Computed values

DFT (r2SCAN) gives Ir₂Pt₅Ge₃Si₅ in R3m, rhombohedral (at the lattice parameters of Co₂Pt₅Ge₃Si₅) a density of states within about 0.4 eV of the Fermi level of 0.448 states/eV per atom.
hybrid DFT (HSE06) gives Nb2Co2SiGe in P-4m2 (+2.4% uniaxial strain along [001], other dimensions held) (remark: doubtful) an electron effective mass of 1.35 m_e.
rVV10 predicts that C2H4N2NiSe4 in P21/c has an electron effective mass of 2.21 m_e.
DFT (r2SCAN) gives Ta₅Ag₃ in C2/m, monoclinic (+1.6% biaxial strain parallel to (010)) a lattice constant a of 10.32 Å, a lattice constant b of 4.635 Å, a lattice constant c of 6.554 Å, a density of 14.11 g/cm³, a mean distance to the nearest neighbour of 2.722 Å and a shortest distance from Ta to its first shell of neighbours of 2.674 Å.
evGW0@r²SCAN gives MgZnGa₂Al₂O₈ in Imm2, orthorhombic (-1.5% equibiaxial strain in (001), other strain components zero) a calculated band gap of 6.7 eV.
When unstrained CdSiP2 (chalcopyrite, I-42d) is measured, the band gap is 2.21 eV. DFT (PBEsol) predicts that CdSiP2 in I-42d (-1.5% biaxial strain in the (001) plane) has a calculated band gap of 1.4 eV.
When Fe3Ge (Pm-3m) is measured, the ordered moment is 2.2 μB (for Fe, magnetization and Mossbauer spectroscopy). DFT (PBEsol) gives Fe3Ge in Fm-3m (spins ferromagnetic) a density of states within about 0.2 eV of the Fermi level of 0.776 states/eV per atom, a mean Fermi velocity of 2.742 10⁵ m/s, a spin polarisation near the Fermi level of -18.20 % and a largest spin moment on one atom of 2.528 μB.
hybrid DFT (HSE06) gives AgHg₂GaS₂Se₂ in Cm, monoclinic (at the lattice parameters of AgCd₂GaS₂Se₂) a calculated band gap of 0.7 eV.